Simulation summary

Pb2ZnS3 (space group P-3m1, trigonal) by PBE -> average volume per atom 23.2 Å³/atom
CdZnO2 (space group Pmc21, orthorhombic) by PBEsol -> lattice parameter a 3.380 Å, b-axis lattice constant 5.990 Å, lattice parameter c 5.491 Å, density ρ 6.267 g/cm^3, average distance from each atom to its closest neighbor 2.025 Å
InGaAsP (space group P1, triclinic) by PET-OMat-S (machine-learned potential) -> energy relative to the Pmc21 ordering 15.95 meV/atom
GeSiO4 (space group I-4m2, tetragonal), on the lattice of SnSiO4 by LDA -> conduction-band effective mass 0.28 mₑ
Sn8S2Se5Te (space group Pm, monoclinic) by PBE -> conduction-band effective mass 0.19 mₑ
H2HfMoO6 (space group R-3, rhombohedral) by GW (G0W0 from PBEsol) -> computed lowest direct band-gap energy E_dir 2.946 eV
Cd4HgS5 (space group Imm2, orthorhombic), +3% biaxial strain in the (001) plane by r2SCAN+rVV10 -> conduction-band effective mass 0.12 mₑ
MgCd2ZnS4 (space group Pmmm, orthorhombic) by PBE -> E_form -0.71 eV atom⁻¹
TiS (space group P-6m2, hexagonal) by PBEsol (remark: doubtful) -> electronic density of states near the Fermi level (within about 0.2 eV) 0.186 states/eV per atom
KNaO (space group F-43m, cubic) by r2SCAN -> average volume per atom 18.1 Å³/atom
ZrTiSi2 (space group Pmmn) by LDA -> E_form -0.65 eV atom⁻¹
In2AlBN4 (space group Cm, monoclinic) by rev-vdW-DF2 -> conduction-band effective mass 0.15 mₑ
InAl3N4 (space group Pm, monoclinic) by PBE -> computed lowest direct band-gap energy E_dir 2.264 eV
Ca2NCl (space group R-3m, rhombohedral), -3% uniaxial strain along [0001] by PBEsol (remark: without LO-TO splitting) -> highest Γ-point phonon frequency 427 1/cm
CdSnN2 (space group R3m, rhombohedral) by PET-MAD-S 1.6 (machine-learned potential) -> C44 35.67 GPa, Hill-averaged Poisson ratio 0.342, polycrystalline longitudinal sound velocity 5.014 km s⁻¹, isotropic aggregate V_S 2.459 km s⁻¹, Debye temperature Θ_D from the average sound velocity 327.8 K
Mg2SiO4 (space group P63mc, hexagonal) by PBE -> average volume per atom 11.0 Å³/atom; vs expt.: Mg2SiO4 (Pnma): volume 10.37 Å³/atom (295 K, diffraction)